DFT results

| Crystal | Space group | System | Method | Theoretical band gap [eV] | experiment |
|---|---|---|---|---|---|
| low-cristobalite aluminum phosphate | - | - | HSE06 | 7.37 | AlPO4 (phase not stated): optical gap = 8.1 eV |
| WRu$_{2}$Ni | I4/mmm | on the lattice of WCo2Ni | SCAN | 0.00 | - |
| Cd$_{3}$SnTe$_{4}$ | R$\bar{3}$m | - | HSE06 | 0.00 | - |
| Ba2BiNbO6 | C2/m | - | revM06 | 4.95 | Ba2BiNbO6 (double perovskite, R-3): band gap = 2.8 eV (film, 300 K, UV-vis-NIR absorption) |
| Pt$_{3}$Cu | P4/mmm | - | HSE06 | 0.00 | - |
| Zn$_{5}$S$_{3}$TeSe | P1 | - | DD-r2SCANH | 3.16 | - |
| InSe | C2/m | +1.5% biaxial strain in the (100) plane, other dimensions held | HSE06+D3 | 1.82 | unstrained InSe (phase not stated): band gap = 1.26 eV (bulk) |
| CdZn$_{5}$S$_{4}$Se$_{2}$ | P3m1 | +4.5% shear strain between [0001] and [11-20] | DD-PBE0 | 2.61 | - |